r²SCAN predicts that Li2Ta2SeS3 [P3m1] has a lowest optical phonon at the zone centre (negative if imaginary) of 44.51 cm⁻¹.
HLE17 predicts that Na2MoOCl5 [I4mm] has a magnetic moment of 0.1 μB/atom.
GGA-PBEsol gives UNiGa5 [P4/mmm] (remark: not the ground state) a volume of 17 Å³/atom. In experiments on UNiGa5 (P4/mmm), the volume is 17.32 Å³/atom (diffraction).
r²SCAN gives Sr2NiPt3Si4 [P-4m2] a formation energy of -0.9 eV/atom.